Simulation summary

crystal	symmetry	case	method	remark	result	expt.
CCr$_2$LaSi$_2$	P4/mmm	-	r2SCAN	-	density 5.74 g/cm³; energy above competing phases 26 meV/atom; cohesive energy 5.06 eV/atom; states at Fermi level 0.45 per eV per atom	-
marcasite FeS2	Pnnm	-	r2SCAN	-	energy to give off solid S 0.38 eV per S atom; mass that the first step gives off as S 20.0 %	-
Ag$_8$Se	Cmmm	-	HSE06	-	calculated band gap 0.00 eV	-
S$_2$TlY	R$\bar{3}$m	-	HSE06	-	Young's modulus 70 GPa; shear modulus 28 GPa; bulk modulus 48 GPa	-
L12 GeNi$_3$	Pm$\bar{3}$m	-	r2SCAN	-	calculated band gap 0.00 eV	-
BGeNi$_4$	P$\bar{1}$	no spin	r2SCAN	-	density 8.61 g/cm³; cohesive energy 5.00 eV/atom; states at Fermi level 0.54 per eV per atom	-
MnO$_4$V	Imma	start: r²SCAN	DFT (r2SCAN)	-	band gap of the r2SCAN run from which G0W0 starts 1.14 eV	-
SeTe	P1	-	HSE06	-	calculated least direct gap 0.71 eV	Se0.5Te0.5 (alloy, P3121): optical gap = 0.75 eV (approximate, nominal composition, optical absorption)
NiPPa	P6$_3$/mmc	-	r2SCAN	-	net moment 0.00 μB per atom	-
In$_2$Te	P4/nmm	-	r2SCAN+rVV10	-	energy of formation -0.18 eV per atom	In2Te (phase not stated): formation enthalpy = -19 kcal/mol, or -0.275 eV/atom (298 K)
monoclinic FeO$_4$P	-	-	r2SCAN+U	-	density 3.01 g/cm³; energy above competing phases 11 meV/atom	density = 3.049 g/cm³ (γ, crystal structure)
HfTi2N4	Cmcm	(130) surface	r2SCAN+rVV10	-	work function 4.31 eV	-
AsInTe$_3$	P2$_1$/m	-	vdW-DF-cx	-	density 6.54 g/cm³; energy above competing phases 3 meV/atom; states at Fermi level 0.13 per eV per atom	-
N$_6$Nb$_5$	P6$_3$/mcm	-	r2SCAN	-	density 7.45 g/cm³; energy above competing phases -33 meV/atom; cohesive energy 6.82 eV/atom; states at Fermi level 0.41 per eV per atom	-
CNNaO	Cm	-	DD-RSH-CAM	-	calculated band gap 8.99 eV	-
Cl$_4$KOTa	C2	-	GW (G₀W₀@HSE06)	-	calculated band gap 5.89 eV	-
Ca$_3$MgO$_4$	R$\bar{3}$m	-	diffusion Monte Carlo on cohesion (with LDA's fixed nodes)	-	cohesive energy by diffusion Monte Carlo 5.337 eV per atom	-
Bi$_2$SiZn	I$\bar{4}$2d	(101) slab	r2SCAN+rVV10	-	surface energy 0.65 J/m²	-
As$_3$CaNi$_4$	Pnma	-	r2SCAN	-	bulk modulus 97 GPa	-
Mn3Cu	Cmcm	-	r2SCAN	-	volume 13.8 Å³ per atom	-
SSc$_2$Se	R3m	(02$\bar{2}$1) slab	r2SCAN	-	surface energy 1.14 J/m²	-
Ge$_3$PtSc$_3$	C2/m	(20$\bar{1}$) slab	r2SCAN	-	surface energy 1.07 J/m²	-
IPZn$_2$	I$\bar{4}$2d	-	HSE06	-	calculated band gap 2.85 eV	-
In$_2$P$_4$SnZn	I$\bar{4}$	-	r2SCAN+rVV10	-	net moment 0.00 μB per atom	-
O$_3$ScTi	R$\bar{3}$	-	a test of r2SCAN+U's magnetic order (no splitting calculated)	not an altermagnet	mean altermagnetic splitting in HSE06 0.000 eV	-
Fe$_2$Ni	P$\bar{3}$m1	(01$\bar{1}$1) slab	r2SCAN	-	work function 4.85 eV	-
CF$_2$O$_3$S$_2$	P3$_1$21	-	r2SCAN+D4	-	bulk modulus 15 GPa	-
PtTi	P4/nmm	no spin	r2SCAN	-	shear modulus 63.6 GPa; Young's modulus 169 GPa	-
Na2Ta4O11	R-3c	-	r2SCAN	-	calculated band gap 4.01 eV	band gap = 4.3 eV (powder)
α-NaS$_2$Sb	-	-	r2SCAN+rVV10	-	energy of formation -0.81 eV per atom	-
MgPd	P4/mmm	-	r2SCAN	-	energy of formation -0.72 eV per atom	-
BaBi$_6$O$_{20}$V$_4$	P$\bar{1}$	-	HSE06	-	energy of formation -1.95 eV per atom	-